Calculated properties

We ran r²SCAN on Ga2LaLuO6 (I-42m) and found that its a-axis lattice constant is 5.386 Å, its c-axis lattice parameter is 7.726 Å, its ρ is 8.141 g/cm³ and its nearest-neighbor distance averaged over all atoms is 2.040 Å.
We ran PBEsol on Ge2Si2TaTi (F222) (uniaxially strained by -0.75% along [100]) and found that its average DOS within approximately ±0.2 eV of the Fermi level is 0.285 states/eV per atom, its energy difference ΔE with respect to the unstrained lattice is 0.903 meV atom⁻¹ and its σ_uniaxial (tensile > 0) is -2.423 GPa.
When hexagonal close-packed cadmium metal (-2% isotropic strain within the (0001) plane) is calculated with PBE (remark: without LO-TO splitting), the top zone-centre optical mode is 93 1/cm.
When MoO9W2 (Cmmm) (-1% isotropic strain within the (010) plane) is calculated with PBE, the energy difference ΔE with respect to the unstrained lattice is 4.911 meV atom⁻¹ and the direction-averaged in-plane stress σip (positive for tension) is -4.872 GPa.
We ran MACE-MPA-0 (machine-learned potential) on CoCu (R-3m) and found that its atomic volume is 11.4 A^3/atom.
We ran PBE on CuO6Sn2Zn (R3) (at a pressure of 16 GPa) and found that its a-axis lattice constant is 5.252 Å, its c-axis lattice parameter is 13.54 Å, its ρ is 7.118 g/cm³, its nearest-neighbor distance averaged over all atoms is 2.000 Å, its smallest first-neighbour distance of tin is 2.017 Å and its longest Sn–neighbour distance in the first coordination sphere is 2.127 Å.
We ran revPBE on C2CdHgO6 (R-3) and found that its average electron effective mass is 0.60 m0.
We ran r²SCAN on sodium pertechnetate (I4_1/a) (at a pressure of 3 GPa) and found that its directionally averaged hole effective mass (harmonic mean) is 2.539 m0.
When titanium monosilicide (Cmmm) (uniaxially strained by +1% along [010]) is calculated with PBE, the atomic volume is 14.7 A^3/atom.
We ran PBE on Cu2Ni6PdSn3 (P-3m1) (at a pressure of 1.5 GPa) and found that its computed energy gap is 0.00 eV.
We ran LDA on Nb2W2C3N (Fmm2) and found that its average DOS within approximately ±0.2 eV of the Fermi level is 0.377 states/eV per atom.
We ran PBE on C5Hf2Ta3 (R-3m) (at a pressure of 4.5 GPa) and found that its average DOS within approximately ±0.2 eV of the Fermi level is 0.257 states/eV per atom.
When Zn2STe (R3m) is calculated with HSE06@PBE, the computed energy gap is 1.14 eV. Experimentally, ZnS0.5Te0.5 (alloy) has a band gap of 2.36 eV.
We ran RPBE on AlBi2CoO6 (Pmm2) (remark: not the ground state) and found that its net spin moment is 0.40 μB per atom.
We ran PBEsol on LaCuSTe (P21/c) and found that its average electron effective mass is 0.26 m0.
When cesium hexaiodotellurate (Fm-3m) is calculated with PBE, the bulk modulus is 14 GPa.
When Hf2NbSi4Ti (Pmmm) (+0.8% isotropic strain within the (100) plane) is calculated with PBEsol, the longest Si–neighbour distance in the first coordination sphere is 3.038 Å and the out-of-plane strain normal to (100) is -0.711 %.
We ran PBEsol on Li2NbO6Ta (R-3) (-3% isotropic strain within the (0001) plane) and found that its atomic volume is 10.2 A^3/atom.
When a sheet of BiIn2SbTe6 (-2% uniaxial strain along a shortest lattice vector) is calculated with PBE, the transverse in-plane strain ε_trans is 0.675 %.
We ran r²SCAN on BaGa2H2 (P-3m1) (uniaxially strained by -1.5% along [0001]) and found that its atomic volume is 17.3 A^3/atom. In experiments on unstrained BaGa2H2 (P-3m1), the volume is 17.40 Å³/atom (diffraction).
We ran r²SCAN on VZn2Ge (P4/mmm) and found that its computed energy gap is 0.00 eV.
When HfNiSi (F-43m) is calculated with PBEsol, the frequency of the lowest Γ-point optical mode (negative values denote imaginary frequencies) is 247.5 1/cm.
When BIBO (BiBO) (uniaxially strained by -2.4% along [001]) is calculated with HSE06, the computed energy gap is 5.22 eV. In experiments on unstrained BiB3O6 (C2), the band gap is 4.55 eV (single crystal).
When a sheet of GeSe is calculated with PBEsol, the a-axis lattice constant is 3.941 Å, the b is 4.052 Å, the nearest-neighbor distance averaged over all atoms is 2.506 Å, the thickness between the outermost atoms is 2.651 Å, the smallest first-neighbour distance of selenium is 2.506 Å and the longest Se–neighbour distance in the first coordination sphere is 2.670 Å.